Calculated properties

Calculations on CuNiMg2 [Fm-3m] with GGA-PBEsol yield a mean atomic volume of 14.3 Å³/atom.

With PET-OMat-S (machine-learned potential), we obtain for Au3Cr [Pm-3m] ((001) in-plane biaxial strain of +1%) a mean atomic volume of 17.4 Å³/atom.

With SevenNet-l3i5+D3(BJ) (machine-learned potential), we obtain for C24H15F6O8PSe8 [P-1] a mean atomic volume of 12.3 Å³/atom.

With CHGNet 0.3.0+D3(BJ) (machine-learned potential), we obtain for SnO [Pmn21] (-1.5% biaxial strain in the (100) plane) a mean atomic volume of 18.3 Å³/atom. When unstrained SnO (P4/nmm) is measured, the volume is 17.46 Å³/atom (diffraction).

With GFN1-xTB (tight binding), we obtain for Al5B2P2As5 [R3m] a mean atomic volume of 19.0 Å³/atom.

Calculations on LiTaO2 [R3m] with SevenNet-l3i5 (machine-learned potential) yield a mean atomic volume of 10.1 Å³/atom.

Calculations on Cr4BC [P4/mbm] with HSE12s yield a mean atomic volume of 8.7 Å³/atom.

With GGA-PBEsol, we obtain for rock salt potassium bromide ([111] axis strained uniaxially by +3%) a mean atomic volume of 35.5 Å³/atom. As measured, unstrained KBr (Fm-3m) has a volume of 35.94 Å³/atom (diffraction).

With HSE06 hybrid DFT, we obtain for AgRuF6 [R-3] (remark: doubtful: the cell may not be fully relaxed) a mean atomic volume of 17.1 Å³/atom.

Calculations on In2GaSb3 [C2/m] (Immm order) with PET-MAD-S 1.6 (machine-learned potential) (remark: doubtful) yield a mean atomic volume of 26.6 Å³/atom.

With HISS, we obtain for GaNbHf2 [Cmcm] a mean atomic volume of 19.1 Å³/atom.

Calculations on Sc2MgO4 [Cmce] with SevenNet-l3i5 (machine-learned potential) yield a mean atomic volume of 11.8 Å³/atom.

Calculations on Sn3CuAgAu7 [Imm2] with r2SCAN meta-GGA yield a mean atomic volume of 18.5 Å³/atom.

With GGA-PBEsol, we obtain for Si5GeC4 [Imm2] ([100] axis strained uniaxially by -2%) a mean atomic volume of 11.7 Å³/atom.

Calculations on Y3MoO6 [R-3] (+2% biaxial strain in the (10-10) plane) with GGA-PBEsol (remark: doubtful: a missing or small moment may come from starting with too little spin, or none) yield a mean atomic volume of 13.2 Å³/atom.

With r2SCAN+D3(BJ), we obtain for V3ZrS3Se5 [Cm] a mean atomic volume of 20.5 Å³/atom.

With HISS, we obtain for Bi3In4Sb [I4mm] (remark: doubtful: it relaxed to a cell whose proportions differ from the given one's by over 8%) a mean atomic volume of 30.5 Å³/atom.

With rev-vdW-DF2, we obtain for Mg2In2O5 [P-3m1] a mean atomic volume of 12.0 Å³/atom.

Calculations on Pt3Sc2Mg2 [R-3m] ((0001) in-plane biaxial strain of -3%) with PET-OMAD-S (machine-learned potential) yield a mean atomic volume of 17.7 Å³/atom.

Calculations on LaAgCs2Cl6 [Fm-3m] with WC yield a mean atomic volume of 31.9 Å³/atom.

Calculations on Sn3In2Pd3 [R-3m] (at 20 GPa) with GGA-PBEsol yield a mean atomic volume of 17.1 Å³/atom.

Calculations on Pt4Pd2Ge3 [Amm2] ([010] axis strained uniaxially by -1%) with GGA-PBEsol yield a mean atomic volume of 15.0 Å³/atom.

With PET-OMat-S (machine-learned potential), we obtain for IrFe3 [P4/mmm] ((001) in-plane biaxial strain of +3.6%) a mean atomic volume of 13.2 Å³/atom.

With rVV10, we obtain for CCl3F3Si [C2/m] (at 2 GPa) a mean atomic volume of 17.9 Å³/atom. When CCl3F3Si (C2/m) at ambient pressure is measured, the volume is 21.24 Å³/atom (diffraction).